ordered Ba0.5Ca0.5CdAg (space group P-3m1), same cell size and shape as BaCaAu2Ag2 by WC => N(E) within ~0.2 eV of E_F 0.599 states/eV per atom
Pt7In (space group Fm-3m) by mBEEF (remark: doubtful) => N(E) within ~0.2 eV of E_F 1.023 states/eV per atom
Ni5Sn (space group Cmmm) by SevenNet-l3i5 (machine-learned potential) (remark: without LO-TO splitting) => highest phonon wavenumber at q = 0 (without LO–TO splitting) 255 cm⁻¹
B1 cadmium sulfide by HSEsol => V/N 20 Å³/atom [lab value: CdS (F-43m): volume 24.81 Å³/atom (diffraction)]
ordered Rb0.5K1.5NaP (space group P3m1) by PBEsol => m_h* (harmonic average over directions) 0.982 m_0, modulus of rigidity (Hill average) 10.85 GPa, isotropic Young's modulus in the Voigt–Reuss–Hill (VRH) scheme 27.03 GPa, single-crystal elastic constant C11 36.25 GPa, single-crystal elastic constant C12 12.52 GPa
LuMgNO (space group P4/mmm), +3% biaxial strain in (110), no Poisson relaxation by PBEsol (remark: doubtful) => ⟨ε_∞⟩ 7.075, n_∞ (orientational average) 2.660
hexagonal indium nitride, [1-100], [0001] shear strain component = +3% by PBEsol => energy difference ΔE with respect to the unstrained lattice 2.040 meV per atom, shearing stress 1.418 GPa
ordered LaSe1.5S0.5 (space group Imm2) by PBEsol => modulus of rigidity (Hill average) 21.40 GPa, isotropic Young's modulus in the Voigt–Reuss–Hill (VRH) scheme 55.86 GPa, maximum zone-centre vibrational frequency of the computational cell 394.2 cm⁻¹, mixing energy relative to LaSe2 and LaS2 in the Immm structure 27.85 meV per atom, isotropic Poisson ratio (VRH) 0.305, v_L (polycrystal) 3.739 km/s
ringwoodite (magnesium orthosilicate), uniaxially strained by +3% along [111] by rigid-ion Morse (force field) => energy difference ΔE with respect to the unstrained lattice 7.182 meV per atom, stress along the uniaxial loading direction (positive for tension) 7.941 GPa
Cd3ZnTe3S (space group Pmm2), -1% uniaxial strain along [001] by PET-OMat-S (machine-learned potential) => frequency of the lowest Γ-point optical mode (negative values denote imaginary frequencies) 31.21 cm⁻¹
Co2SbAsTe2 (space group P2_1) by HSE06 => E_form -0.2 eV per atom
KClF (space group I4/mmm) by r2SCAN => V/N 22 Å³/atom
δ-AuSn (space group P63/mmc), +1% uniaxial strain along [11-20], other dimensions held by r2SCAN => frequency of the lowest Γ-point optical mode (negative values denote imaginary frequencies) 46.57 cm⁻¹, EPC constant λ 0.557, electron MFP at 300 K 9.487 nm
CaLaZn4 (space group F-43m) by r2SCAN => E_form -0.3 eV per atom
Ta3VO10 (space group P1) by PET-OMat-S+D3(BJ) (machine-learned potential) => bulk modulus 125 GPa
MoSe3 (space group P21/c) by PBEsol (remark: without LO-TO splitting) => highest phonon wavenumber at q = 0 (without LO–TO splitting) 284 cm⁻¹
CaPbCl2I2 (space group P-1) by rVV10 => frequency of the lowest Γ-point optical mode (negative values denote imaginary frequencies) 25.44 cm⁻¹
Mg2CdTi3Ru3Ir3 (space group Imm2) by AM05 => E_form -0.4 eV per atom
Bi2SO6 (space group Ccce) by r²SCAN+D4 => total (electronic + ionic) dielectric constant 58
CsRbHCl (space group R3m), +1.6% biaxial strain in the (0001) plane, other dimensions held by MS-PBEl => energy difference ΔE with respect to the unstrained lattice 1.130 meV per atom, average in-plane stress (tensile positive) 0.332 GPa
Ca2ZrGeN4 (space group P2/m), at 4 GPa by r2SCAN => V/N 12 Å³/atom
Rb3Na2I5 (space group Immm) by HSE06 => calculated E_g^dir 4.364 eV
Ga2AlBN4 (space group P-42m) by r2SCAN => m_h* (harmonic average over directions) 0.601 m_0
Cs2AsCl5 (space group I4mm), same cell size and shape as Fr2AsCl5 by TASK => calculated band gap E_g 4.2 eV
Pb6SnSe7 (space group R-3m) by PBEsol => bulk modulus 54 GPa
WMoPt4 (space group P4/mmm), +2.4% uniaxial strain along [001] by optB88-vdW => V/N 16 Å³/atom
MgCuZn (space group Pm) by PET-MAD-S 1.6 (machine-learned potential) (remark: doubtful) => bulk modulus 79 GPa [lab value: MgCuZn (phase not stated): bulk modulus 58 GPa]
B2 CoGa (space group Pm-3m), +3% isotropic strain within the (111) plane by PBEsol => N(E) within ~0.2 eV of E_F 0.749 states/eV per atom, ⟨v_F⟩ 2.556 10⁵ m/s, energy difference ΔE with respect to the unstrained lattice 24.84 meV per atom, average in-plane stress (tensile positive) 10.94 GPa
Ta2Se5 (space group C2/c) by r²SCAN+D3(BJ)-ATM => E_form -0.7 eV per atom
cubic perovskite strontium metasilicate, uniaxially strained by +3% along [110] by LC-ωPBE => calculated band gap E_g 10.1 eV
ordered AlP0.25As0.75 (space group R3m) by PBEsol => V/N 22 Å³/atom
HfTiSn2S4Se4 (space group P1) by r2SCAN (remark: doubtful: it includes the strain energy of another functional's geometry) => E_form -0.9 eV per atom